crystal & space group & system & functional & result & experimental value \\
\hline
monoclinic lutetia & C2/m, no. 12 & - & DD-RSH-CAM+SOC & calculated smallest direct gap 6.893 eV & Lu2O3 (cubic, Ia-3): band gap = 5.8 eV \\
trigonal MoS$_3$SeV & P3m1, no. 156 & - & r2SCAN+D3(BJ) & magnetic moment 0.15 μB/atom & - \\
cubic tetracobalt nitride & Pm$\bar{3}$m, no. 221 & - & PBEsol+DMFT & largest local d moment surviving at long times in the paramagnet 1.724 μ_B; maximum instantaneous local moment of a d shell 1.915 μ_B & - \\
Cr3C & Immm & - & MACE-MPA-0 (machine-learned potential) & enthalpy of formation 0.04 eV/atom & - \\
HfSiO4 & Pnc2 & on the lattice of SiGeO4 & DD-PBE0 & calculated bandgap energy 7.35 eV & unstrained HfSiO4 (amorphous): band gap = 6.0 eV \\
tetragonal Mo$_3$Nb & P4/mmm, no. 123 & - & TM & calculated bandgap energy 0.00 eV & - \\
hexagonal B$_2$LuRh$_3$ & P6/mmm, no. 191 & - & MS2 & DOS near E$_F$ (about ±0.2 eV) 0.403 states/eV per atom & - \\
monoclinic ordered In$_{0.5}$Ga$_{0.5}$S$_{0.25}$Te$_{0.25}$Se$_{0.5}$ & Pm, no. 6 & - & r2SCAN+D3(BJ) & density ρ 5.098 g cm⁻³; average nearest-neighbor distance 2.491 angstrom; lattice parameter a 6.773 angstrom; lattice parameter b 3.893 angstrom; c 8.769 angstrom; ∠(a, c) of the conventional cell 104.7 ° & - \\
rhombohedral antimony(III) telluride & R$\bar{3}$m, no. 166 & - & rev-vdW-DF2 & atomic volume 32.7 Å³/atom & volume = 31.24 Å³/atom (diffraction) \\
orthorhombic Si$_6$V$_2$W & C222, no. 21 & - & HSE06 & atomic volume 12.7 Å³/atom & - \\
monoclinic AsB$_2$Ga$_2$N$_2$Sb & Cm, no. 8 & - & GGA-PBEsol & enthalpy of formation -0.08 eV/atom & - \\
POFCl2 & P21/c & at 8 GPa & rVV10 & lowest zone-center optical phonon frequency (negative if imaginary) 76.94 1/cm & - \\